Simulation summary

At the DFT-PBE level, Ni6BSi2 [P-62m] shows an electronic density of states at the Fermi level N(E_F) of 0.471 states/eV per atom.
According to DFT-PBE, Cu (copper) has an electronic density of states at the Fermi level N(E_F) of 0.308 states/eV per atom, a mean magnitude of the group velocity on the Fermi surface of 10.80 10⁵ m/s, a G_VRH of 51.57 GPa, a Young's modulus E in the Hill approximation of 138.0 GPa, a C11 of 178.1 GPa and a C12 of 124.5 GPa. As measured, Cu (Fm-3m) has a shear modulus of 44 GPa (fcc), a Young's modulus of 129.8 GPa (isotropic), a C11 of 168.4 GPa (cubic, single crystal, 298 K) and a C12 of 122 GPa.
At the PBE+SOC level, rock-salt TaC [Fm-3m] shows an electronic density of states at the Fermi level N(E_F) of 0.308 states/eV per atom and a mean magnitude of the group velocity on the Fermi surface of 9.866 10⁵ m/s.
At the optB86b-vdW level, platinum palladium iridium silicide (PtPdIr2Si4) [Pm] shows an electronic density of states at the Fermi level N(E_F) of 0.145 states/eV per atom.
According to DFT-PBEsol, zirconium tantalum carbide (ZrTaC2) [P4/mmm] has an electronic density of states at the Fermi level N(E_F) of 0.284 states/eV per atom, a mean magnitude of the group velocity on the Fermi surface of 7.501 10⁵ m/s, a G_VRH of 207.4 GPa, a Young's modulus E in the Hill approximation of 502.2 GPa, a C11 of 548.4 GPa and a C12 of 199.1 GPa.
According to DFT-r2SCAN, Ge2InGaTe5 [P3m1] (external pressure of 2 GPa) has an electronic density of states at the Fermi level N(E_F) of 0.299 states/eV per atom.
According to DFT-PBEsol, SiTi [Fm-3m] (-1.5% biaxial strain parallel to (001)) has an electronic density of states at the Fermi level N(E_F) of 0.283 states/eV per atom, a mean magnitude of the group velocity on the Fermi surface of 3.162 10⁵ m/s and a mean in-plane normal stress in the tension-positive convention of -4.978 GPa.
According to LAK, titanium vanadium silicide (TiVSi2) [Cmmm] has an electronic density of states at the Fermi level N(E_F) of 0.579 states/eV per atom.
According to DFT-PBEsol, the Mo-Ir-Cu compound Mo2IrCu [Pmm2] (external pressure of 8 GPa) has an electronic density of states at the Fermi level N(E_F) of 0.671 states/eV per atom and a mean magnitude of the group velocity on the Fermi surface of 4.076 10⁵ m/s.
According to DFT-PBE, yttrium indium aluminum antimonide (YInAlSb3) [I4mm] has an electronic density of states at the Fermi level N(E_F) of 0.473 states/eV per atom.
At the DFT-r2SCAN level, Ta3Pt3Ge2Si [P-6] shows an electronic density of states at the Fermi level N(E_F) of 0.548 states/eV per atom.
At the LAK level, SnSiGeC [R3m] shows an electronic density of states at the Fermi level N(E_F) of 0.012 states/eV per atom.
At the DFT-PBE level, the Pd-Zn-Al compound Pd3Zn3Al2 [Pmm2] shows an electronic density of states at the Fermi level N(E_F) of 0.295 states/eV per atom.
According to LDA (VWN), the Ta-Zn compound TaZn2 [Fd-3m] (+1% strain applied along the [111] axis) has an electronic density of states at the Fermi level N(E_F) of 0.395 states/eV per atom.
According to rev-vdW-DF2, HfTiSi2 [Pmc21] (remark: doubtful) has an electronic density of states at the Fermi level N(E_F) of 0.256 states/eV per atom.
According to AM05, Sn4CuAu3 [P-3m1] (+2% biaxial strain in the (0001) plane) has an electronic density of states at the Fermi level N(E_F) of 0.345 states/eV per atom, a strain energy per atom of 8.137 meV atom⁻¹ and a mean in-plane normal stress in the tension-positive convention of 2.835 GPa.
According to DFT-r2SCAN, CaRuO3 (calcium ruthenium trioxide) [Pm-3m] (cell parameters taken from SrRuO3) has an electronic density of states at the Fermi level N(E_F) of 0.228 states/eV per atom, a spin polarization around the Fermi energy of -65.85 % and a maximum atom-resolved spin moment of 1.186 Bohr magnetons.
According to DFT (LDA), GeSb (germanium antimonide) [P4/mmm] has an electronic density of states at the Fermi level N(E_F) of 0.503 states/eV per atom and a mean magnitude of the group velocity on the Fermi surface of 12.27 10⁵ m/s.
According to DFT-PBE, Si7C [P3m1] (-1.6% strain applied along the [11-20] axis) has an electronic density of states at the Fermi level N(E_F) of 0.093 states/eV per atom, a strain energy per atom of 2.015 meV atom⁻¹ and a σ (uniaxial, tension positive) of -2.251 GPa.
According to DFT-r2SCAN, Sn2ZnH6 [I4/mmm] has an electronic density of states at the Fermi level N(E_F) of 0.110 states/eV per atom.
At the DFT-PBE level, the Ir-Al compound Ir3Al4 [C2/m] (cell parameters taken from Ni3Al4) (remark: doubtful: a control may not isolate what it is meant to, or may not be quite as described) shows an electronic density of states at the Fermi level N(E_F) of 0.389 states/eV per atom.
According to revPBE, the Lu-Zr-Pt-Au compound LuZrPtAu3 [Cm] (external pressure of 8 GPa) has an electronic density of states at the Fermi level N(E_F) of 0.350 states/eV per atom.
At the DFT-PBEsol level, vanadium tungsten oxide (VWO5) [I4mm] shows an electronic density of states at the Fermi level N(E_F) of 0.323 states/eV per atom and a maximum atom-resolved spin moment of 0.000 Bohr magnetons.
At the DFT (LDA) level, Y6GaC2Pb [P4/mmm] shows an electronic density of states at the Fermi level N(E_F) of 0.319 states/eV per atom.
At the DFT-PBE level, strontium calcium ruthenium oxide (SrCaRuO4) [I4mm] shows an electronic density of states at the Fermi level N(E_F) of 0.493 states/eV per atom, a spin polarization around the Fermi energy of 14.86 % and a maximum atom-resolved spin moment of 0.185 Bohr magnetons.
According to DFT-PBE, Ba2BiVO6 [Pm] has an electronic density of states at the Fermi level N(E_F) of 0.225 states/eV per atom, a spin polarization around the Fermi energy of 74.86 % and a maximum atom-resolved spin moment of 0.460 Bohr magnetons.
According to DFT (LDA), cobalt nickel silicide (CoNi2Si6) [Immm] has an electronic density of states at the Fermi level N(E_F) of 0.141 states/eV per atom.
According to DFT-PBE, the Ni-Ag compound NiAg [R-3m] (+1% biaxial strain parallel to (11-20)) has an electronic density of states at the Fermi level N(E_F) of 1.037 states/eV per atom, a mean magnitude of the group velocity on the Fermi surface of 3.226 10⁵ m/s, a strain energy per atom of 1.864 meV atom⁻¹ and a mean in-plane normal stress in the tension-positive convention of 2.199 GPa.
At the DFT-r2SCAN level, 1T-PtSSe shows an electronic density of states at the Fermi level N(E_F) of 0.089 states/eV per atom.
According to DFT-PBE, AuCuPd [P2/m] (+2.4% shear strain between [100] and [010]) has an electronic density of states at the Fermi level N(E_F) of 0.330 states/eV per atom.
According to DFT-r2SCAN, Sn2CGe [P-4m2] (at 1.5 GPa) has an electronic density of states at the Fermi level N(E_F) of 0.090 states/eV per atom.
According to DFT-r2SCAN, the Pd-Pb-Bi compound PdPbBi [I4mm] has an electronic density of states at the Fermi level N(E_F) of 0.388 states/eV per atom and a mean magnitude of the group velocity on the Fermi surface of 9.255 10⁵ m/s.